DFT results

We ran r2SCAN+D3(BJ)-ATM on tetragonal SnHf3O8 (I-42m) ((001) biaxial strain, ε = +2.4%) (remark: without LO-TO splitting) and found that its highest phonon wavenumber at q = 0 (without LO–TO splitting) is 693 cm-1. When monoclinic ordered Cd0.25Mg0.75Se0.5S0.25Te0.25 (Cm) is calculated with PET-OMAD-S (machine-learned potential) (remark: without LO-TO splitting), the highest phonon wavenumber at q = 0 (without LO–TO splitting) is 304 cm-1. We ran PBEsol on Ba3Ti2Se6 (I4/mmm) (remark: without LO-TO splitting) and found that its highest phonon wavenumber at q = 0 (without LO–TO splitting) is 288 cm-1. We ran r²SCAN on orthorhombic BiCd6Ba2Sb (Amm2) (constrained to the Ba2In6BiSb lattice) (remark: without LO-TO splitting) and found that its highest phonon wavenumber at q = 0 (without LO–TO splitting) is 123 cm-1. When ZrW (Fd-3m) is calculated with PET-OMAD-S (machine-learned potential) (remark: without LO-TO splitting), the highest phonon wavenumber at q = 0 (without LO–TO splitting) is 215 cm-1. We ran PBEsol on trigonal ordered In0.5Ga0.25Al0.25As (P3m1) (constrained to the In2GaAlP4 lattice) (remark: without LO-TO splitting) and found that its highest phonon wavenumber at q = 0 (without LO–TO splitting) is 398 cm-1. When trigonal SnLi2N2 (P-3m1) is calculated with PBEsol (remark: without LO-TO splitting), the highest phonon wavenumber at q = 0 (without LO–TO splitting) is 572 cm-1. When trigonal IrLiRb2Br6 (P-3m1) is calculated with r²SCAN (remark: without LO-TO splitting), the highest phonon wavenumber at q = 0 (without LO–TO splitting) is 272 cm-1. When ZrMo2SiC4 (P3m1) (+1% biaxial strain in the (10-10) plane) is calculated with PET-OMat-S (machine-learned potential) (remark: without LO-TO splitting), the highest phonon wavenumber at q = 0 (without LO–TO splitting) is 726 cm-1. We ran PBEsol on ZrCoNiSi2 (I-4m2) (-1% uniaxial strain along [001]) (remark: without LO-TO splitting) and found that its highest phonon wavenumber at q = 0 (without LO–TO splitting) is 508 cm-1. As measured, CuSbS2 (chalcostibite, Pnma) has a highest zone-centre phonon of 335 cm⁻¹ (film, Raman). When chalcostibite CuSbS2 (Pnma) is calculated with r²SCAN (remark: without LO-TO splitting), the highest phonon wavenumber at q = 0 (without LO–TO splitting) is 340 cm-1. We ran PBEsol on monoclinic AuCs4HCl2 (P2/m) (uniaxial ε_[010] = +1.5%, ε⊥ = 0) (remark: without LO-TO splitting) and found that its highest phonon wavenumber at q = 0 (without LO–TO splitting) is 401 cm-1. We ran MACE-MPA-0 (machine-learned potential) on orthorhombic ordered Sr0.5Ca0.5Ir2Ge2 (Cmmm) (remark: without LO-TO splitting) and found that its highest phonon wavenumber at q = 0 (without LO–TO splitting) is 227 cm-1. When orthorhombic ordered Cs0.5Rb0.5SnF3 (Amm2) is calculated with HSE06 (remark: without LO-TO splitting), the highest phonon wavenumber at q = 0 (without LO–TO splitting) is 492 cm-1. We ran vdW-DF3-opt1 on orthorhombic Si3Se4 (Pbam) (under uniaxial strain of +1.6% in the [010] direction) (remark: without LO-TO splitting) and found that its highest phonon wavenumber at q = 0 (without LO–TO splitting) is 372 cm-1. When tetragonal In5N4As (I-4m2) is calculated with PBEsol (remark: without LO-TO splitting), the highest phonon wavenumber at q = 0 (without LO–TO splitting) is 516 cm-1.